compound, space group, system, observed, method, remark, volume [Å³ per atom]
MoCu3, Pmmn, -, -, EAM (force field), doubtful: it relaxed to a cell whose proportions differ from the given one's by over 8%, 13.5
Hf2PtS4Te2, P3m1, -, -, r2SCAN+D3(BJ), -, 23.7
H4PbNCl3, R3, -, -, r2SCAN+rVV10, -, 19.1
RuPtCuAl3, Pmm2, -, -, GGA-PBEsol, -, 16.2
Li2HgSiSe4, Aem2, -, -, r²SCAN, -, 24.4
Zn7HgSe7Te, P3m1, uniaxial strain ε = +2% along [0001], -, PET-OMat-S (machine-learned potential), -, 25.5
MgTiCdGa, Pmmm, -, -, vdW-DF2, -, 19.4
Pt3Ni4, Immm, nonmagnetic calculation, -, r²SCAN, -, 12.6
TaAg2Al5, I4/mmm, -, -, EAM (force field), -, 16.9
Rb3TcO4, I-42m, -, -, r²SCAN, -, 21.0
Zr2NbSi2, P4/mbm, uniaxial strain ε = -2.4% along [110], -, SG4, -, 17.1
Cs5AuO2Te, P4/mmm, -, -, LDA, -, 35.7
Mg3Y3PtAuAl, P-6, -, -, MACE-MPA-0 (machine-learned potential), -, 22.8
W2MoSe6, P-6m2, P = 2 GPa, -, r2SCAN+D3(BJ), -, 20.3
AgSn2Se3, Immm, -, -, GGA-PBEsol, -, 23.6
PtSn4-type IrSn4, -, ε_biax = -3.6% in the (010) plane, unstrained IrSn4 (I41/acd): volume 22.66 Å³/atom (diffraction), r²SCAN, -, 22.2
NiAs-type NbS, -, uniaxial strain ε = +1.5% along [1-100], unstrained NbS (P63/mmc): volume 15.42 Å³/atom (diffraction), GGA-PBEsol, -, 15.2
Y3Pt2Hg3, P-62m, -, -, GGA-PBEsol, -, 22.1
Ga3Al5P7As, R3m, ε_biax = -1.5% in the (0001) plane, -, HSE, -, 20.2
TiWNiSi3, Amm2, -, -, GGA-PBEsol, -, 13.3
Zr3Co3Zn2Hg, Amm2, "Pm ordered phase, 50% dissimilar pairs", -, MACE-MPA-0 (machine-learned potential), -, 16.3
Ba5SrTi4O14, Amm2, uniaxial strain ε = -0.5% along [001], -, CHGNet 0.3.0 (machine-learned potential), -, 14.5
MgTiBr6, R-3, -, -, WC, -, 26.1
YInS3, Cmc21, -, -, LDA, -, 24.4
wurtzite HgS, P63mc, -, HgS (F-43m): volume 25.05 Å³/atom (diffraction), Stillinger-Weber (force field), -, 25.1
Mg2PbS3, P-3m1, -, -, B3PW91, -, 20.6
ZrNiGe, P4/nmm, -, -, GGA-PBEsol, -, 15.5
Mg4La2NdCu4, Immm, -, -, MACE-MPA-0 (machine-learned potential), doubtful: it relaxed to a cell whose proportions differ from the given one's by over 8%, 22.6
Sr2ZrTaO6, Fm-3m, uniaxial strain ε = -1.5% along [110], -, PET-OMat-S (machine-learned potential), -, 13.9
Co2WSi3, P-4m2, ε_biax = -0.8% in the (001) plane, -, r²SCAN, -, 13.3
GaAl4PAs4, R3m, -, -, SCAN, -, 22.3
B2 RhGa, Pm-3m, -, volume 13.55 Å³/atom (diffraction), optB88-vdW, -, 14.3